Q: What does DFT-PBE give for V10RuPd4 (P42/mnm)?
A: The formation energy is -0.11 eV per atom.

Task: estimate the PBE+D4 result for In<sub>2</sub>AlP<sub>2</sub>As (P3m1) (P = 0.5 GPa).
Answer: volume 24.6 Å³ per atom

Task: estimate the DFT-PBEsol result for YAlN<sub>2</sub> (R-3m).
Answer: shear modulus (Hill average) 108.6 GPa, Young's modulus (Hill average) 275.1 GPa, elastic constant C11 339.3 GPa, elastic constant C12 138.5 GPa and elastic constant C13 94.65 GPa

Q: What does DFT-PBE give for Pt<sub>2</sub>Al<sub>3</sub> (P-3m1) (P = 12 GPa)?
A: The lattice constant a is 4.142 Å, the lattice constant c is 5.126 Å, the density is 10.27 g/cm³, the mean distance to the nearest neighbour is 2.473 Å, the shortest distance from Pt to its first shell of neighbours is 2.456 Å and the longest distance from Pt to its first shell of neighbours is 2.936 Å.
Measurements on Pt2Al3 (hexagonal, P-3m1) at ambient pressure find a = 4.209 Å. Measurements on Pt2Al3 (phase not stated) at ambient pressure find a density of 9.862 g/cm³ (phase stable below 1794 K, X-ray).

Task: estimate the rSCAN result for Fe<sub>2</sub>Ni (Cmme).
Answer: net magnetic moment 1.96 μB per atom

Q: What does DFT-PBEsol give for RePtS<sub>2</sub>Te<sub>2</sub> (Imm2) (under biaxial strain of +2% in the (100) plane)?
A: The volume is 23.8 Å³ per atom.

Q: What does DFT-PBEsol give for Gd<sub>2</sub>O<sub>2</sub>Se (P-3m1)?
A: The lowest optical phonon at the zone centre (negative if imaginary) is 103.0 cm⁻¹.

Q: What does DFT-PBE give for Pt<sub>3</sub>PdSi<sub>4</sub> (Pm) (-1% strain applied along the [100] axis)?
A: The longest distance from Si to its first shell of neighbours is 2.872 Å and the mean transverse strain is 0.313 %.

Task: estimate the DFT-PBE result for Zr6Fe7Al16 (Fm-3m).
Answer: volume 15.3 Å³ per atom

Q: What does MACE-MPA-0 (machine-learned potential) give for Fe2CoAl (P4/mmm) (+4.5% shear strain between [110] and [001]) (remark: doubtful: it relaxed to a cell whose proportions differ from the given one's by over 8%)?
A: The energy relative to the unstrained cell is 10.38 meV/atom and the shear stress is 6.181 GPa.

Task: estimate the DFT-PBEsol result for MgCo4O5 (I-4m2) (remark: doubtful).
Answer: spin polarisation near the Fermi level -37.79 %

Task: estimate the DFT (r2SCAN) result for Li5MoNAs2 (P4/mmm) (remark: doubtful: it includes the strain energy of another functional's geometry).
Answer: formation energy -0.57 eV per atom

Q: What does PET-OMat-S (machine-learned potential) give for Li3In2 (R-3m)?
A: The volume is 19.0 Å³ per atom.
In the lab, it shows a volume of 19.18 Å³/atom (diffraction).

Q: What does MACE-MPA-0 (machine-learned potential) give for TlYGe<sub>2</sub>N<sub>4</sub> (I-4)?
A: The elastic constant C11 is 198.9 GPa, the elastic constant C12 is 106.8 GPa, the elastic constant C13 is 110.4 GPa, the elastic constant C33 is 121.0 GPa and the elastic constant C44 is -14.52 GPa.

Q: What does DFT-PBEsol give for GaGe (P6<sub>3</sub>mc) (at the lattice parameters of SnGe)?
A: The density of states within about 0.2 eV of the Fermi level is 0.886 states/eV per atom.

Q: What does MEAM (force field) give for 21R-SiC (under biaxial strain of -0.8% in the (10-10) plane)?
A: The energy relative to the unstrained cell is 1.988 meV/atom and the mean in-plane stress, positive in tension is -3.862 GPa.